DFT results

We ran DFT (r2SCAN) on Cs2KLaP2 (Ibam) and found that its density is 3.55 g/cm³, its energy above competing phases is 2 meV/atom and its cohesive energy is 2.98 eV/atom.
When Ba4Sb2O (I4mm) is calculated with r2SCAN+rVV10, the magnetic moment is 0.0 μB per atom.
We ran DFT (r2SCAN) on LuCoZnGa4 (Cmmm) and found that its formation energy is -0.4 eV per atom.
We ran DFT (r2SCAN) on Ti8Ni8In3 (P4/m) and found that its formation energy is -0.3 eV per atom.
When LiCuMgS2 (P-3m1) is calculated with r2SCANh, the magnetic moment is 0.0 μB per atom.
When KAs4O6Br (P6/mmm) is calculated with DFT (PBE), the formation energy is -1.3 eV per atom.
When H6Si2O (P21) is calculated with hybrid DFT (HSE06), the theoretical least direct gap is 6.49 eV.
We ran DFT (r2SCAN) on Sr2NiNbO6 (I4/m) and found that its formation energy is -2.7 eV per atom.
When VIrSi (F-43m) is calculated with r2SCAN+rVV10, the formation energy is -0.7 eV per atom.
When AgZn2InTe4 (I-42m) is calculated with HSEsol, the formation energy is -0.5 eV per atom.
We ran HSEsol on KAgSe (P63/mmc) and found that its volume is 27 Å³ per atom. In experiments on KAgSe (P4/nmm), the volume is 25.84 Å³/atom (diffraction).
When cubic perovskite TlMnCl3 (Pm-3m) is calculated with r2SCAN+rVV10, the formation energy is -1.5 eV per atom.